Calculated properties

GeMo3Si5 in Imm2 by r2SCAN+SOC -> formation energy -0.40 eV per atom
calcium nitride in C2/m by HSE06 hybrid DFT (remark: doubtful: it includes the strain energy of another functional's geometry) -> formation energy -0.70 eV per atom; vs observed: Ca3N2 (Ia-3): formation enthalpy = -431 kJ/mol (298 K, Barin thermochemical tables)
NiRuY2 in Fm-3m by r2SCAN+rVV10 -> formation energy -0.34 eV per atom
Ir2O6Y in P-31m by DFT-LDA (remark: not the ground state; doubtful: it includes the strain energy of another functional's geometry) -> formation energy -1.86 eV per atom
Nb5Se4 in I4/m by DFT (PBEsol) -> formation energy -0.77 eV per atom
HfS6SnV in Cm by DFT-LDA (remark: doubtful: it includes the strain energy of another functional's geometry) -> formation energy -0.98 eV per atom
SnZr8 in I4/mmm by DFT (PBEsol) -> formation energy -0.19 eV per atom
WPt3Cu2 in P4/mmm by DFT (PBEsol) -> formation energy -0.22 eV per atom